{"formula": "ordered HgS0.2Se0.4Te0.4", "sg": "R3m", "case": "(11-20) slab, thickness t = 6.8 Å", "xc": "GGA-PBE", "VBM depth below vacuum [eV]": 5.2}
{"formula": "HfZrP2Cl2", "sg": "Pm", "case": "sheet, 1 layer", "xc": "HSE06@PBE", "remark": "doubtful", "VBM depth below vacuum [eV]": 7.0}
{"formula": "O1-NiO2", "sg": "P-3m1", "case": "two-dimensional structure, number of layers: 4", "xc": "HSEsol", "VBM depth below vacuum [eV]": 9.5}
{"formula": "GaAlP2", "sg": "P3m1", "case": "(11-20) surface, 9.7 Å film", "xc": "GGA-PBE", "VBM depth below vacuum [eV]": 5.6}
{"formula": "Sn2CGe", "sg": "R3m", "case": "(11-20) surface, 7.8 Å film", "xc": "LDA", "VBM depth below vacuum [eV]": 4.4}
{"formula": "cristobalite SiO2", "sg": "P41212", "case": "(001) slab, thickness t = 7.1 Å", "xc": "r²SCAN", "VBM depth below vacuum [eV]": 8.4, "experiment": "SiO2 (amorphous): ionisation energy 9.4 eV"}
{"formula": "HInO2", "sg": "Pmn21", "case": "(100) slab, thickness t = 5.0 Å", "xc": "PBE0@PBE", "VBM depth below vacuum [eV]": 7.8}
{"formula": "In3Se2S", "case": "two-dimensional structure", "xc": "GGA-PBE", "remark": "doubtful", "VBM depth below vacuum [eV]": 6.0}
{"formula": "ordered In0.5Ga0.5S0.5Se0.5", "sg": "P63mc", "case": "two-dimensional structure, number of layers: 2", "xc": "HSE06@PBE", "remark": "doubtful", "VBM depth below vacuum [eV]": 5.7}
{"formula": "wurtzite AlP", "case": "(10-10) slab, thickness t = 16.7 Å", "xc": "GGA-PBEsol", "VBM depth below vacuum [eV]": 5.7}
{"formula": "ordered Mg0.5Zn0.5S0.75Se0.25", "sg": "P3m1", "case": "(11-20) slab, thickness t = 9.9 Å", "xc": "LDA", "VBM depth below vacuum [eV]": 6.0}
{"formula": "β-MgCl2", "case": "two-dimensional structure, number of layers: 2", "xc": "PBE+D3", "VBM depth below vacuum [eV]": 8.2}
{"formula": "diamond cubic Si", "case": "(111) slab, 9.4-Å-thick slab passivated with hydrogen", "xc": "HSE06", "VBM depth below vacuum [eV]": 5.2}
{"formula": "Ga3AsSb2", "sg": "Imm2", "case": "(010) slab, thickness t = 6.3 Å", "xc": "r²SCAN", "VBM depth below vacuum [eV]": 5.0}
{"formula": "chlorargyrite (AgCl)", "case": "(001) slab, thickness t = 16.8 Å", "xc": "LDA", "VBM depth below vacuum [eV]": 5.9, "experiment": "AgCl (Fm-3m): ionisation energy 6 eV (photoemission threshold)"}
{"formula": "ZnBi2Se4", "sg": "R-3m", "case": "two-dimensional structure, number of layers: 2", "xc": "PBE+D3(BJ)", "VBM depth below vacuum [eV]": 5.3}
{"formula": "In3As2Sb", "sg": "P3m1", "case": "(11-20) slab, thickness t = 6.6 Å", "xc": "GGA-PBEsol", "VBM depth below vacuum [eV]": 4.8}
{"formula": "orthorhombic GeS", "case": "two-dimensional structure, number of layers: 3", "xc": "rev-vdW-DF2", "VBM depth below vacuum [eV]": 5.1, "experiment": "GeS (orthorhombic (GeS-type, Pnma)): ionisation energy 5.7 eV (photoemission)"}
{"formula": "1T-SnSe2", "sg": "P-3m1", "case": "two-dimensional structure, number of layers: 2", "xc": "PBE+D3(BJ)", "VBM depth below vacuum [eV]": 5.9}
{"formula": "β-InSe", "sg": "P63/mmc", "case": "sheet, 1 layer", "xc": "HSE06@PBE", "VBM depth below vacuum [eV]": 6.4}
{"formula": "4H-SnS2", "case": "two-dimensional structure, 1 monolayer", "xc": "LDA", "VBM depth below vacuum [eV]": 6.9, "experiment": "SnS2 (P-3m1): ionisation energy 6.54 eV"}
{"formula": "rock-salt ScN", "sg": "Fm-3m", "case": "(110) surface, 6.3 Å film", "xc": "GGA-PBEsol", "VBM depth below vacuum [eV]": 3.5}
{"formula": "ordered MgS0.8Te0.2", "sg": "I-4m2", "case": "(100) slab, thickness t = 6.2 Å", "xc": "LDA", "VBM depth below vacuum [eV]": 5.1}
{"formula": "SrCa2F6", "sg": "P-3m1", "case": "(10-10) slab, thickness t = 10.2 Å", "xc": "PW91", "VBM depth below vacuum [eV]": 6.9}